Calculated properties

Calculations on β-tin (-2.4% (001) biaxial strain) with PET-OMAD-S (machine-learned potential) (remark: without LO-TO splitting) yield a top optical phonon of 148 cm⁻¹. Experimentally, unstrained Sn (beta-Sn, body-centred tetragonal, I41/amd) has a highest zone-centre phonon of 125.1 cm⁻¹ (300 K, Raman scattering).
Calculations on Heusler LiNi2Sn with PBEsol yield a lattice constant a of 5.919 Å, a density of 7.785 g/cm³ and a mean distance to the nearest neighbour of 2.563 Å. Measurements on it find a = 5.963 Å (diffraction).